CaWS4 in I41/a by PET-MAD-S 1.6 (machine-learned potential) -> V/N 24.1 Å3/atom
LiSe2 in Pa-3, cubic by HSE06 -> V/N 21.5 Å3/atom
Li2HgSiS2Se2 in Fmm2 by PBEsol -> V/N 21.8 Å3/atom
Mg2CdZnTe4 in Pm by SevenNet-l3i5 (machine-learned potential) -> V/N 33.7 Å3/atom
CeIrAl4Ga2 in P4/mmm, tetragonal, under an applied pressure of 6 GPa by PBEsol -> V/N 17.1 Å3/atom
TlPbBr3 in I4/mcm, tetragonal by r²SCAN -> V/N 38.1 Å3/atom
Cd7Se5Te2 in R3m, rhombohedral by PBEsol -> V/N 29.9 Å3/atom
TaSe2 (tantalum diselenide) in R3m, rhombohedral, under an applied pressure of 6 GPa by r2SCAN+rVV10 -> V/N 20.2 Å3/atom; vs experiment: TaSe2 (P63/mmc) at ambient pressure: volume 21.58 Å³/atom (diffraction)
Ag7Cu2 in I4/mmm by PBEsol -> V/N 15.5 Å3/atom
K2Li2CuPdS4 in Cm, monoclinic by r²SCAN -> V/N 21.5 Å3/atom
IrGe in Pnma, orthorhombic, under an applied pressure of 9 GPa by PBEsol -> V/N 14.8 Å3/atom; vs experiment: IrGe (Pnma) at ambient pressure: volume 15.37 Å³/atom (diffraction)
Hf2ZrSnSe8 in C2/m, monoclinic by vdW-DF-cx -> V/N 25.9 Å3/atom
NaFeP in P4/nmm, tetragonal, under an applied pressure of 3 GPa by PBEsol -> V/N 15.1 Å3/atom
Ba6SnO8 in Fm-3m by LDA -> V/N 20.0 Å3/atom
PdRu8 in I4/mmm, tetragonal by GFN1-xTB (tight binding) -> V/N 14.3 Å3/atom
ordered Cd0.375Hg0.625O in P1, triclinic, under an applied pressure of 4 GPa by rev-vdW-DF2 -> V/N 14.3 Å3/atom
Ni2AuIn in Pm-3m by r²SCAN -> V/N 14.4 Å3/atom
In4AlN3As2 in Cm, monoclinic by PET-OMAD-S (machine-learned potential) -> V/N 18.4 Å3/atom
CuGaSeTe in R3m by PBEsol -> V/N 24.6 Å3/atom
C6H21BN3P in Cc, monoclinic by HSE06+D3(BJ) -> V/N 8.1 Å3/atom; vs experiment: volume 8.66 Å³/atom (158 K, diffraction)
BaAl2SnO6 in P4/mmm, at 8 GPa by LDA -> V/N 10.1 Å3/atom
Cl (chlorine) in Cmce, orthorhombic by LDA (remark: doubtful: it relaxed to a cell whose proportions differ from the given one's by over 8%) -> V/N 21.8 Å3/atom; vs experiment: volume 27.53 Å³/atom (22 K, diffraction)
Ga3Al2N4Sb in Cm, monoclinic by r²SCAN -> V/N 13.4 Å3/atom
ScInPo2 in P-3m1, trigonal by r²SCAN -> V/N 33.7 Å3/atom